Calculated properties

According to HSEsol, MgHgTe2 (I-42d) has a calculated lowest direct bandgap of 1.58 eV, a calculated band gap in the presence of spin-orbit coupling of 1.29 eV, a mass density of 5.93 g/cm3 and a ΔE vs. competing phases of 12 meV per atom. At the DFT-HSE06 level, AgTaWO6 (R3) shows a calculated lowest direct bandgap of 3.12 eV and a calculated band gap in the presence of spin-orbit coupling of 2.91 eV. In experiments on Cu2SiS3 (Cc), the band gap is 2.56 eV (powder). At the DFT-HSE06 level, monoclinic Cu2SiS3 shows a calculated lowest direct bandgap of 2.51 eV. At the DFT-HSE06 level, CuMgInTe3 (Cm) shows a calculated lowest direct bandgap of 1.42 eV.